high-temperature clinoenstatite (MgSiO₃) by DFT-PBE → V/N 11.2 Å³ per atom; vs expt.: MgSiO3 (Pbca): volume 10.41 Å³/atom (diffraction)
CdPtBr₆ (space group R-3m, no. 166) by PBE+D3(BJ) → V/N 34.2 Å³ per atom